Simulation summary

| Formula | Space group | Case | Theory | Remark | Workfunction [eV] | experimental value |
|---|---|---|---|---|---|---|
| InAu2SbBi2 | - | thin film exposing the (11-20) face, around 9 Å in thickness, indices relative to the ordered structure's axes | optB86b-vdW | - | 4.42 | - |
| Nb-Rh compound Nb2Rh | I4/mcm | (100) facet, film 12.4 angstroms in thickness | r2SCAN+SOC | - | 3.83 | - |
| Sc-Ag-Zn compound Sc4AgZn | P4/mmm | (101) facet, film 9.4 angstroms in thickness | v2-sregTM | - | 3.21 | - |
| V2AlC (vanadium aluminum carbide) | R3m | (11-20) facet, film 8.6 angstroms in thickness | HSE06 | - | 3.65 | - |
| MoSi2-type Au2Al | I4/mmm | (100) facet, film 8.3 angstroms in thickness | MVS | - | 4.45 | - |
| V-Pd-Cu compound V3PdCu | I4mm | (110) facet, film 4.2 angstroms in thickness | HSE06 | - | 4.32 | - |
| Sr4RhAg | C2/c | (110) surface, 14.3 Å film | HSE06 | - | 2.73 | - |
| Ru-Cu-Al compound RuCuAl4 | - | thin film exposing the (100) face, approximately 12 Å thick | HSE06 | - | 4.29 | - |
| 1T-PdSe2 | - | (11-20) facet, film 7.5 angstroms in thickness | HSE06 | - | 4.86 | PdSe2 (puckered pentagonal layered, Pbca): work function 4.88 eV (film, 20 layers, Kelvin probe force microscopy) |
| Ca-La compound Ca3La2 | R-3m | (11-20) facet, film 5.6 angstroms in thickness | BEEF-vdW | - | 2.95 | - |
| Sr-Au-Ga-Sn compound SrAu2Ga2Sn | - | thin film exposing the (11-20) face, approximately 9 Å thick | r2SCAN | - | 3.80 | - |
| 3R-AgAlO2 | - | (10-10) facet, film 5.0 angstroms in thickness | r2SCAN | - | 4.95 | - |
| Zr-Pd-Sn compound ZrPdSn | Pnma | (100) facet, film 13.0 angstroms in thickness | vdW-DF2 | - | 4.67 | - |
| Mo-Co compound MoCo8 | I4/mmm | (101) facet, film 12.7 angstroms in thickness | BEEF-vdW | doubtful | 4.74 | - |
| Mg4Rh5Ge | P4/mmm | (110) surface, 4.3 Å film | HSE06 | - | 4.13 | - |
| MgTi5 | P-6m2 | (11-20) surface, 7.3 Å film | HISS | - | 3.51 | - |